According to DFT-HSE06, orthorhombic ZnCu2GeTe4 (space group #40) has a density of states within about 0.4 eV of the Fermi level of 0.230 states/eV per atom.
According to DFT-r2SCAN, rhombohedral Cd6S5Te (space group #146) (uniaxial ε_[1-100] = +1%, ε⊥ = 0) has a mean electron mass of 0.14 electron masses.
At the DFT-PBEsol level, hexagonal Cu5Ta (space group #189) (ε_[0001] = +1%, uniaxial) shows a density of states within about 0.2 eV of the Fermi level of 0.418 states/eV per atom, an energy relative to the unstrained cell of 0.794 meV/atom and a uniaxial stress, positive in tension of 2.500 GPa.
At the PET-OMat-S (machine-learned potential) level, orthorhombic Al6Co5 (space group #71) shows a volume of 12.5 Å³ per atom.
According to MS-PBEl, trigonal Cr2InAlO8 (space group #164) has a theoretical band gap of 2.17 eV.
At the DFT-r2SCAN level, Ba3SrPd4Te4 (space group C2) (-0.75% biaxial strain in the (010) plane) shows a mean electron mass of 0.19 electron masses.
According to DFT-PBEsol, Rb2AgHoF6 (space group P4/mmm) has a theoretical band gap of 0.00 eV.
According to LAK, tetragonal CuTa (space group #123) has a density of states within about 0.2 eV of the Fermi level of 0.800 states/eV per atom and a mean Fermi velocity of 5.008 10⁵ m/s.
According to DFT-r2SCAN, rhombohedral In4HgAs4Te (space group #160) has a volume of 29.8 Å³ per atom.
At the DFT-HSE06 level, rhombohedral Hg4SeS (space group #166) shows a density of states within about 0.4 eV of the Fermi level of 0.227 states/eV per atom.
According to SevenNet-0 (machine-learned potential), rhombohedral CuV3Ti2 (space group #166) has a bulk modulus of 152 GPa.
At the DFT-PBEsol level, tetragonal WUN4 (space group #123) (remark: doubtful: the cell is unstable against strain in DFT) shows an elastic constant C11 of 441.6 GPa, an elastic constant C12 of 317.8 GPa, an elastic constant C13 of 159.2 GPa, an elastic constant C33 of 559.0 GPa and an elastic constant C44 of -153.2 GPa.
At the RPA@r2SCAN level, CO2-III shows an energy relative to the Pnma structure of 3.73 meV/atom.
At the RPA@r2SCAN level, Ca2Ir2Al (space group Immm) shows an energy of formation of -0.58 eV per atom.
According to DFT (LDA), cubic MnCrVGe (space group #216) has a net moment of 0.15 μB per atom.
According to TM, Ni6Al5Si (space group Cmmm) (remark: doubtful: it includes the strain energy of another functional's geometry) has an energy of formation of -0.65 eV per atom.
At the PBEsol+SOC level, CoNi2Pd (space group P4/mmm) shows a density of states within about 0.2 eV of the Fermi level of 1.140 states/eV per atom, a largest spin moment on one atom of 1.763 μB and a largest orbital moment on one atom, in size of 0.078 μB.
At the DFT-HSE06 level, tetragonal MnRbSe2 (space group #119) shows a net moment of 1.00 μB per atom.
At the DFT-HSE06 level, monoclinic Zn4BeMgS6 (space group #8) (ε_[100] = +1%, uniaxial) shows a theoretical smallest direct gap of 3.823 eV, a hole mass (harmonic mean over directions) of 0.602 m_e, an energy relative to the unstrained cell of 0.506 meV/atom and a uniaxial stress, positive in tension of 0.923 GPa.
At the DFT-PBEsol level, Nb4TiC3 (space group P63/mmc) shows an energy of formation of -0.52 eV per atom.
At the DFT-PBEsol level, hexagonal SnS (space group #194) shows a volume of 23.9 Å³ per atom. Measurements on SnS (Pnma) find a volume of 24.19 Å³/atom (diffraction).
At the MS2 level, monoclinic Y6AsBi3Sb2 (space group #5) (ε_[100] = +3%, uniaxial) shows a density of states within about 0.4 eV of the Fermi level of 0.167 states/eV per atom.
According to r2SCANh, rhombohedral SnSc2CdO6 (space group #146) (ε_[0001] = +1%, uniaxial) has a theoretical band gap of 4.08 eV.
At the DFT-r2SCAN level, tetragonal Cu2Pd5Cr (space group #139) (remark: not the ground state) shows a volume of 14.0 Å³ per atom.